Computed values

GGA-PBEsol gives B2 ScPt (space group Pm-3m) a formation energy of -1.20 eV/atom. In the lab, ScPt (Pm-3m) shows a formation enthalpy of -209.6 kJ/mol.

GGA-PBEsol predicts that alpha-B (space group R-3m) (-2% biaxial strain in the (0001) plane) has a lattice constant a of 4.775 Å, a lattice constant c of 12.53 Å, a density of 2.611 g/cm³, a mean distance to the nearest neighbour of 1.706 Å, a shortest distance from B to its first shell of neighbours of 1.660 Å and a longest distance from B to its first shell of neighbours of 1.929 Å. As measured, unstrained B (R-3m) has a = 4.918, c = 12.581 Å (diffraction). As measured, unstrained B (β-rhombohedral, R-3m) has a density of 2340 kg/m³.

RPBE predicts that ordered Cd$_{0.5}$Zn$_{0.5}$S (space group P-4m2) (biaxially strained by -2.4% in the (001) plane) has a calculated band gap of 1.41 eV.

GGA-PBEsol predicts that Mo1 Ta1 W2 (space group P4mm) has a resistivity at 300 K of 4.0 μΩ cm.

GGA-PBEsol predicts that L12 Pt$_3$Sn (space group Pm-3m) has a density of states within about 0.2 eV of the Fermi level of 0.296 states/eV per atom, a mean Fermi velocity of 3.161 10⁵ m/s, a shear modulus (Hill average) of 69.58 GPa, a Young's modulus (Hill average) of 189.8 GPa, an elastic constant C11 of 308.0 GPa and an elastic constant C12 of 193.9 GPa.

GGA-PBEsol predicts that Ga1 N2 Y1 (space group P3m1) has a bulk modulus of 130 GPa.

PET-OMat-S (machine-learned potential) gives Ag1 Al1 Ti2 (space group I4/mmm) a lowest optical phonon at the zone centre (negative if imaginary) of 150.2 cm⁻¹.

SevenNet-0 (machine-learned potential) predicts that C1 N2 Ta2 V1 (space group P3m1) has a bulk modulus of 273 GPa.

GGA-PBEsol predicts that elpasolite Cs$_2$NaScF$_6$ (space group Fm-3m) has a bulk modulus of 40 GPa.

PET-MAD-S 1.6 (machine-learned potential) gives O1-lithium titanium disulfide ((11-20) biaxial strain, ε$_∥$ = +1.6%, ε$_⊥$ = 0) an energy relative to the unstrained cell of 4.110 meV/atom and a mean in-plane stress, positive in tension of 2.529 GPa.

DFT-LDA gives 3C-silicon carbide (space group F-43m) (biaxially strained by -1.2% in the (001) plane) a volume of 10.0 Å³/atom. Measurements on unstrained SiC (F-43m) find a volume of 10.35 Å³/atom (diffraction).

r²SCAN gives Al1 Ga2 N3 (space group P3m1) a volume of 11.1 Å³/atom.

GGA-PBEsol gives Mo3 N4 Ta1 (space group P-6m2) a lowest optical phonon at the zone centre (negative if imaginary) of 126.9 cm⁻¹, a resistivity from phonons at 300 K (in the basal plane) of 24.11 μΩ cm, a resistivity from phonons at 300 K (along c) of 117.6 μΩ cm, an electron-phonon coupling constant λ of 1.017 and an electrons' mean free path at 300 K of 3.411 nm.

GGA-PBEsol gives L12 PdCu$_3$ a density of 10.12 g/cm³, a mean distance to the nearest neighbour of 2.583 Å, a lattice constant a of 3.653 Å and a mean distance from the Pd site to its 12 nearest neighbours of 2.583 Å. In experiments on it, a = 3.662 Å (α', ordered Cu3Au type).

PBE+D3 gives Ba3 Cd1 O4 (space group Pm-3m) a volume of 20.3 Å³/atom.

GGA-PBEsol predicts that Co2 Rh1 Ta1 (space group P4/mmm) has a calculated band gap of 0.00 eV.